Simulation summary

When ordered Cd$_{0.25}$Hg$_{0.75}$Se [R3m] (P = 0.5 GPa) is calculated with HISS, the calculated E$_{g}$ (direct) is 0.499 eV. When AlPdCaSi$_{2}$ [I$\bar{4}$m2] is calculated with HSE06, the V/N is 17.6 A^3/atom. We ran PBEsol on η-AuSn4 [Ccce] (-1.6% biaxial strain in the (010) plane) and found that its V/N is 24.6 A^3/atom. When unstrained AuSn4 (Aea2) is measured, the volume is 24.84 Å³/atom (diffraction). We ran MACE-MPA-0 (machine-learned potential) on Al$_{2}$RuNb [P4/mmm] and found that its wavenumber of the lowest-lying optical phonon at the Brillouin zone centre (negative if imaginary) is 115.0 cm-1.